First-principles data

DFT-PBE run on Al5Ga2 [R-3m, no. 166], neutral Ga interstitial (Ga_i), periodic cell with 28 atoms finished: density of states within about 0.4 eV of the Fermi level = 0.364 states/eV per atom
HSE06@PBE run on Ge2Sb2Se5 [P-3m1, no. 164], nanosheet, 1 monolayer finished: calculated smallest direct gap = 0.954 eV
DFT-PBEsol run on Si4TiV [Amm2, no. 38], (010) surface plane, thickness t = 6.9 Å finished: surface energy = 2.00 J/m²
DFT-PBEsol run on Ru2ScTa [Fm-3m, no. 225] finished: lattice constant a = 6.288 Å, density = 11.44 g/cm³, mean distance to the nearest neighbour = 2.723 Å, shortest distance between two atoms = 2.723 Å
DFT-r2SCAN run on CdB4Sn [Pmmm], Li substituting for Cd, 1 in 4 finished: density of states within about 0.4 eV of the Fermi level = 0.247 states/eV per atom
DFT-r2SCAN run on Ag5Cl2PS4 [Amm2, no. 38] finished: volume = 21.5 Å³ per atom [experiment: volume 21.53 Å³/atom (diffraction)]
DFT-PBEsol run on AlN4ScY2 [I4/mmm, no. 139] finished: volume = 12.4 Å³ per atom
DFT-PBEsol run on stishovite (silica) [P42/mnm, no. 136], (001) surface plane, thickness t = 5.4 Å finished: surface energy = 1.29 J/m² [experiment: SiO2 (amorphous): mean surface energy 0.259 J/m² (296 K, surface enthalpy, dried precipitated silica gel, heat of solution calorimetry)]